compound & space group & case & method & remark & result & measured \\
\hline
Ca$_3$NAs(001) surface & Pnma & 6.6 Å thick film & PBEsol & - & mean distance to the nearest neighbour 2.409 Å; distance between the film's outermost nuclei 5.583 Å; shortest distance between two atoms 2.191 Å & - \\
Li11Mg & P-6m2 & neutral Li vacancy (site 3 of 6), 48-atom cell & PBE & - & density of states within about 0.4 eV of the Fermi level 0.455 states/eV per atom & - \\
GaAl2PAs2 & I-4m2 & - & LDA & - & hole mass (harmonic mean over directions) 0.192 m_e & - \\
CSi$_3$ & C2/m & - & r²SCAN & - & mean distance from C to its 4 nearest neighbours 1.921 Å & - \\
AlIn$_7$Ga$_4$Te$_2$Se$_{10}$ & - & atomically thin sheet & PBEsol & doubtful & ionization energy 5.74 eV & - \\
HfTaSe$_4$ & - & atomically thin sheet & r²SCAN & doubtful & density of states within about 0.4 eV of the Fermi level 0.374 states/eV per atom & - \\
SnS (tin(II) sulfide) & Pnma & - & PBEsol & - & energy of formation -0.50 eV/atom & formation enthalpy -100 kJ/mol (298 K) \\
Ti2HfCN2 & I4/mmm & (110) surface, 8.8 Å film & PBEsol & - & work function 3.08 eV & - \\
W$_3$MoSi$_8$(010) surface & Immm & 3.9 Å thick film & PBE & - & work function 4.49 eV & - \\
Ag & Fm-3m & Pt substituting for Ag, 1 in 27 & PW91 & doubtful & density of states within about 0.4 eV of the Fermi level 0.238 states/eV per atom & - \\
MgZnSi$_2$As$_4$ & I-4 & - & PW91 & - & calculated band gap 1.11 eV & - \\
ZrGe$_2$SiO$_8$(010) surface & Cmmm & 9.6 Å thick film & HSE06@PBE & - & calculated smallest direct gap 3.837 eV & - \\
Ti2CN & P4/mmm & - & PBE & - & density of states within about 0.2 eV of the Fermi level 0.309 states/eV per atom; mean Fermi velocity 6.078 10⁵ m/s & - \\
Sr$_2$CrO$_4$Cl & Pbcm & neutral O-site vacancy (VO) (site 2 of 2), 32-atom supercell & HSE06 & doubtful & calculated widest gap near the Fermi level 1.615 eV & - \\
B2TaNbO8 & I-4m2 & - & PBE & - & density 6.460 g/cm³; mean distance to the nearest neighbour 1.577 Å; lattice constant a 6.281 Å; lattice constant c 5.519 Å; mean distance from Nb to its 8 nearest neighbours 2.087 Å; mean distance from Ta to its 8 nearest neighbours 2.086 Å & - \\
Hf$_2$Se$_3$Te & P3m1 & S replacing Se (SSe) (site 1 of 3), 1 in every 12 substituted & PBE+D3(BJ) & - & substitution energy -0.44 eV & - \\
Cd10Se8TeS & C222 & - & PBE & - & mean electron mass 0.05 m_e & - \\
FeB4 & Pnnm & - & MACE-MPA-0 (machine-learned potential) & - & volume 7.0 Å³/atom & volume 7.28 Å³/atom (diffraction) \\
Al4As3P & P-43m & - & PBEsol+D3(BJ) & - & Vickers hardness (empirical estimate) 6.202 GPa; longitudinal speed of sound in a polycrystal 6.232 km/s; transverse speed of sound in a polycrystal 3.436 km/s; elastic Debye temperature 408.8 K & - \\
Mg$_3$Zn$_3$S$_5$Se & P3m1 & Sb replacing Zn (SbZn) (site 1 of 3), 1 in every 12 substituted & r²SCAN+rVV10 & doubtful & net spin moment of the cell 1 μB & - \\
Hf3TiSe8 & C2/m & - & AM05 & doubtful: it includes the strain energy of another functional's geometry & energy of formation -1.25 eV/atom & - \\
Y$_3$Sc$_2$AlN$_6$ & P3m1 & neutral N-site vacancy (VN) (site 5 of 6), 36-atom supercell & r²SCAN & - & mean outward shift of the defect site's first shell of neighbours 0.095 Å; largest shift of a host atom 0.120 Å & - \\
ferroelectric LiTaO3 & R3c & (11-20) surface, 10.4 Å film & PBE & - & mean distance to the nearest neighbour 1.901 Å; distance between the film's outermost nuclei 9.815 Å; shortest distance between two atoms 1.797 Å & - \\
W3S5Se & - & sheet & PBE & doubtful & electron affinity 3.49 eV & - \\
cinnabar-type mercuric telluride(10-10) surface & - & 11.0 Å thick film & PBE & - & electron affinity 4.21 eV & HgTe (F-43m): electron affinity 5.5 eV \\
Hf$_5$CPN$_3$ & Cm & - & r²SCAN & - & volume 12.9 Å³/atom & - \\
Al$_2$Cu(010) surface & Cmcm & 5.8 Å thick film & PBEsol & - & mean distance to the nearest neighbour 2.608 Å; distance between the film's outermost nuclei 4.303 Å; shortest distance between two atoms 2.540 Å & - \\
PdNiSi2 & Pmn21 & (010) surface, 21.5 Å film & PBEsol & - & work function 4.82 eV & - \\
In$_2$Ga$_2$AlAs$_5$ & Cm & - & SevenNet-l3i5 (machine-learned potential) & without LO-TO splitting & top optical phonon 326 cm-1 & - \\
Zr$_6$CN$_3$ & R3 & O replacing N (ON) (site 3 of 3), 1 in every 12 substituted & SevenNet-0 (machine-learned potential) & - & substitution energy -1.55 eV & - \\
Sn2Si3C2Ge3 & Cm & (010) surface, 3.8 Å film & PET-OMat-S (machine-learned potential) & - & surface energy 0.70 J/m2 & - \\
TiTaNb2N4 & P3m1 & Bi substituting for Ta, 1 in 4 & PBEsol & - & substitution energy 7.16 eV & - \\